1. Sc2Si (Pmma): r²SCAN (remark: the magnetic order is undecided) highest magnetic moment on any atom 0.27 μ_B, magnetization 0.02 T, abs(P(E_F)) 3 %
2. GaSnNO4 (Pc, #7): r²SCAN+rVV10 density 5.12 g/cm^3, energy above the convex hull of competing phases 28 meV atom⁻¹, atomization energy per atom 4.85 eV/atom
3. MnSi (P21/c), double counting: fixed, bands: pbesol, kelvin: 600: PBEsol+DMFT at 600 K with a fixed double counting magnetic-ion contribution to the states at the poorer edge of the DMFT gap (0 if there is no gap or a wide band sets it) 0.00 %
4. Mg3MnFe4Mo4O16 (C2/m): r²SCAN+U energy gain of the lowest magnetic state found (collinear or noncollinear) over the trial's own order 14.0 meV per magnetic atom, energy gain of noncollinear order at fixed geometry 19.0 meV per magnetic atom, spin-spin angle θ_ij of the nearest noncollinear pair 131 degrees, E(lowest collinear) − E(noncollinear) 14.0 meV per magnetic atom, energy gain of noncoplanar order over the lowest coplanar or collinear state 0.0 meV per magnetic atom, E_FM − E_min (minimum over collinear and non-collinear orders) 264 meV per magnetic atom
5. Hg3Cd4Te6I2 (Cm): r²SCAN+rVV10 shear modulus 9.5 GPa, Young's modulus 25.5 GPa
6. Mn2Au2Te (C2/m): r²SCAN+rVV10 formation energy from the elements -0.23 eV/atom
7. Mn5S8 (F-43m, #216): r²SCAN+rVV10 highest magnetic moment on any atom 3.91 μ_B, magnetization 0.43 T, abs(P(E_F)) 100 %, energy advantage of parallel spin alignment over the best alternative arrangement -7 meV per magnetic atom
8. Al3RhO6 (R3): r²SCAN formation energy from the elements -2.66 eV/atom
9. OII-titanium dioxide: r²SCAN formation energy from the elements -3.06 eV/atom [experiment: TiO2 (P42/mnm): formation enthalpy -943.9 kJ/mol, or -3.261 eV/atom (298 K, CODATA review of thermochemical data)]
10. NaAl(CO3)2·10H2O (P-1, #2): r²SCAN+rVV10 shear modulus 12.9 GPa, Young's modulus 32.6 GPa
11. Pb2F3 (P2_1/m, #11): r²SCAN+rVV10 cell volume per atom 17.3 Å³/atom
12. Y2Mo2O7 (Fd-3m), double counting: following, bands: pbesol, kelvin: 600: PBEsol+DMFT at 600 K magnetic-ion contribution to the states at the poorer edge of that gap 0.00 %